crystal	symmetry	system	method	result	experiment
Ir3Pt	Pm-3m	-	PET-OMAD-S (machine-learned potential)	volume 14.3 Å³ per atom	-
InTe	P6<sub>3</sub>/mmc	-	HSE06 hybrid DFT	calculated band gap 1.03 eV	InTe (P63/mmc): band gap = 1.8 eV (film, 2 layers, scanning tunnelling spectroscopy)
VAlO<sub>4</sub>	I-4m2	-	GGA-PBE	volume 10.5 Å³ per atom	-
CrSBr	Pmmn	sheet, 2 layers	DFT-LDA	electron affinity 5.75 eV	-
PbSe	-	2D form	GGA-PBE	mean electron effective mass 0.13 electron masses	-
GeSb<sub>2</sub>S<sub>4</sub>	R3m	neutral S vacancy (VS) (site 2 of 4), relative to the pure elements, supercell of 28 atoms	DFT-LDA	formation energy 1.43 eV	-
2H-AlP	-	-	SevenNet-l3i5 (machine-learned potential)	volume 20.9 Å³ per atom	-
MoS<sub>2</sub>	-	substitutional W on the Mo site (WMo) in a sheet, on 1 of 12 sublattice sites	MACE-MPA-0+D3(BJ) (machine-learned potential)	substitution energy 0.02 eV	-